zinc-blende mercury selenide (F-43m) by r2SCAN+rVV10 → volume 29.3 Å³ per atom [experiment: volume = 27.98 Å³/atom (diffraction)]
NaLi$_{2}$P (R3m) by PET-OMat-S (machine-learned potential) → shear modulus (Hill average) 17.50 GPa, Young's modulus (Hill average) 42.53 GPa, elastic constant C11 80.36 GPa, elastic constant C12 15.87 GPa, elastic constant C13 3.25 GPa, elastic constant C33 37.83 GPa
MnP-type nickel germanide, (001) plane strained biaxially by -1% by MACE-MPA-0 (machine-learned potential) → volume 13.6 Å³ per atom [experiment: unstrained NiGe (Pnma): volume = 13.40 Å³/atom (diffraction)]
Ru$_{4}$Zr$_{3}$Ge (Im-3m) by r2SCAN+D3(BJ) → calculated band gap 0.00 eV